Simulation summary

Al₃Cu₂Pt (space group P4/mmm, #123) by GGA-PBEsol -> calculated density 8.265 g/cm3, average nearest-neighbor distance ⟨d_NN⟩ 2.596 Å, unit cell dimension a 3.109 Å, length of lattice vector c 8.381 Å, mean Pt-site bond distance (CN = 8) 2.630 Å
rock-salt NTa by GGA-PBE -> calculated density 15.04 g/cm3, average nearest-neighbor distance ⟨d_NN⟩ 2.208 Å, unit cell dimension a 4.415 Å, mean Ta-site bond distance (CN = 6) 2.208 Å; vs experimental value: density 15.6 g/cm³ (δ, fcc), a = 4.336 Å (δ, NaCl type, 298 K)
alpha-ClCs, +1% biaxial strain in the (001) plane by GGA-PBE -> calculated density 3.695 g/cm3, average nearest-neighbor distance ⟨d_NN⟩ 3.663 Å, minimum distance from Cl to its nearest neighbors 3.663 Å, longest Cl–X distance (X = first-shell neighbor) 3.663 Å, ε_⊥ (normal to the (001) plane) -0.315 %; vs experimental value: unstrained ClCs (Pm-3m): density 3983 kg/m³, or 3.983 g/cm³
calcite-type VBO3 (space group R-3c) by GGA-PBE -> calculated density 4.005 g/cm3, average nearest-neighbor distance ⟨d_NN⟩ 1.518 Å, unit cell dimension a 4.637 Å, length of lattice vector c 14.66 Å, mean V-site bond distance (CN = 6) 2.038 Å; vs experimental value: a = 4.573, c = 14.32 Å (diffraction)
SrH2 (space group Fm-3m) by GGA-PBE -> calculated density 2.943 g/cm3, average nearest-neighbor distance ⟨d_NN⟩ 2.542 Å, unit cell dimension a 5.870 Å, mean H-site bond distance (CN = 4) 2.542 Å; vs experimental value: SrH2 (orthorhombic, Pnma): density 3.26 g/cm³
N₄O₄Ta₃V (space group Cm, #8) by r²SCAN -> calculated density 7.558 g/cm3, average nearest-neighbor distance ⟨d_NN⟩ 1.887 Å, unit cell dimension a 12.85 Å, lattice constant b 3.852 Å, length of lattice vector c 6.669 Å, β (conventional cell) 108.1 degrees
InLi₂PTe (space group P4/mmm, #123) by GGA-PBEsol -> calculated density 4.500 g/cm3, average nearest-neighbor distance ⟨d_NN⟩ 2.588 Å, unit cell dimension a 3.757 Å, length of lattice vector c 7.512 Å, mean In-site bond distance (CN = 4) 2.656 Å
Ba₂FeO₆Zr (space group Fm3̄m, #225) by GGA-PBE -> calculated density 6.250 g/cm3
MgTlH3 (space group Pm-3m), +2% biaxial strain in the (110) plane by GGA-PBE -> calculated density 5.659 g/cm3, average nearest-neighbor distance ⟨d_NN⟩ 2.197 Å, minimum distance from Tl to its nearest neighbors 2.833 Å, longest Tl–X distance (X = first-shell neighbor) 2.913 Å, ε_⊥ (normal to the (110) plane) -0.817 %
AgAu₂N (space group P4/mmm, #123) by GGA-PBEsol -> calculated density 11.24 g/cm3, average nearest-neighbor distance ⟨d_NN⟩ 2.114 Å, unit cell dimension a 4.192 Å, length of lattice vector c 4.338 Å, mean Au-site bond distance (CN = 2) 2.096 Å
Li2WO4 (space group Fd-3m) by GGA-PBE -> calculated density 5.581 g/cm3, average nearest-neighbor distance ⟨d_NN⟩ 1.902 Å, unit cell dimension a 8.540 Å, mean Li-site bond distance (CN = 6) 2.166 Å
Cs₂O₃SSc₂ (space group R3̄m, #166) by GGA-PBE -> calculated density 3.279 g/cm3, average nearest-neighbor distance ⟨d_NN⟩ 2.460 Å, unit cell dimension a 6.329 Å, length of lattice vector c 19.08 Å, mean Sc-site bond distance (CN = 3) 1.934 Å